Cu5NiSn2 in Pmm2 | PBEsol | D(E_F): 0.349 states/eV per atom
TmMn3FeC in P6/mmm | PBE | ΔH_f: -0.06 eV per atom
La2FeAlO6 in P4/mmm | PBEsol (remark: doubtful) | maximum atom-resolved spin moment: 2.107 μ_B
Na3SbS3 in R3c, at 2 GPa | GLLB-SC | orientationally averaged effective hole mass (harmonic average): 0.893 m₀
Co in Fm-3m | PBE | volume per atom: 10.9 Å³/atom [expt.: volume = 11.13 Å³/atom (diffraction)]
TiMoPt2Ni2 in C2/m, +2% biaxial strain in the (001) plane | PBE | maximum distance from Ti to its first-shell neighbors: 2.816 Å | strain along the (001) plane normal: -2.162 %
Rh5Ni in P-6m2 | LDA | electronic DOS in a window of about ±0.2 eV centered on the Fermi energy: 1.738 states/eV per atom
SiO2 in I-4m2, -1.5% biaxial strain in the (100) plane | PBEsol | volume per atom: 20.8 Å³/atom [expt.: unstrained SiO2 (P3121): volume = 12.58 Å³/atom (diffraction)]